Calculated properties

In experiments on unstrained SiO2 (P42/mnm), the optical gap is 8.75 eV (single crystal, 290 K, optical absorption threshold). At the PBE0@PBE level, rutile-type SiO<sub>2</sub> (+1.5% uniaxial strain along [110]) shows a theoretical energy gap of 8.11 eV.
At the SevenNet-0 (machine-learned potential) level, tetragonal Sn<sub>2</sub>GeC in P-4m2 (remark: doubtful: it relaxed to a cell whose proportions differ from the given one's by over 8%) shows a lowest zone-centre optic mode frequency (negative when imaginary) of 75.75 cm^-1.